Bi7AsTe4 (P3m1, no. 156) by revPBE+D3(BJ) => electronic DOS in a window of about ±0.4 eV centered on the Fermi energy 0.469 states/eV per atom
MgFeO2 (magnesium iron oxide) (Pmmm, no. 47), +0.5% (001) biaxial strain by r²SCAN (remark: doubtful: the run may have ended in a false, metastable or unconverged electronic or spin state) => electronic DOS in a window of about ±0.4 eV centered on the Fermi energy 0.404 states/eV per atom, largest atomic spin magnetic moment 3.538 Bohr magnetons
GdCoGe (gadolinium cobalt germanide) (Pnma, no. 62) by PBE+U => E_f -0.59 eV/atom
intermetallic MnNi6Al (P4/mmm, no. 123) by PBE => E_f -0.28 eV/atom
CSi7 (Pm, no. 6) by TPSS => electronic DOS in a window of about ±0.2 eV centered on the Fermi energy 0.059 states/eV per atom
Sr2ZrRuO6 (strontium zirconium ruthenium oxide) (P4/mmm, no. 123) by RPBE (remark: doubtful) => electronic DOS in a window of about ±0.2 eV centered on the Fermi energy 0.263 states/eV per atom, largest atomic spin magnetic moment 1.399 Bohr magnetons
ordered Sn0.75Si0.25O2 (Pmmm, no. 47), 0% unlike-species pairs, Pmmm ordering by LDA (remark: doubtful: it includes the strain energy of another functional's geometry) => relative energy E_rel (reference: Immm ordering) 55.14 meV per atom
TiO2 (titanium oxide) (Fd-3m, no. 227) by PBEsol => volume per atom 24.2 Å3/atom [expt.: TiO2 (P42/mnm): volume = 10.39 Å³/atom (300 K, diffraction)]
intermetallic Ag3CuNi2Sn2 (P-4m2, no. 115), -0.8% (001) biaxial strain by PBEsol => volume per atom 15.3 Å3/atom
ZnSiN2 (R3m, no. 160) by LDA => isotropic shear modulus μ (Hill approximation) 96.57 GPa, aggregate Young's modulus Y (VRH) 249.5 GPa, single-crystal elastic constant C11 356.1 GPa, single-crystal elastic constant C12 129.8 GPa, single-crystal elastic constant C13 106.3 GPa
ordered Ti0.75Zr0.25Si2 (Cm, no. 8) by PET-MAD-S 1.6 (machine-learned potential) => E_f -0.55 eV/atom
Si7C6Ge (R3m) by GFN1-xTB (tight binding) => electronic DOS in a window of about ±0.4 eV centered on the Fermi energy 0.212 states/eV per atom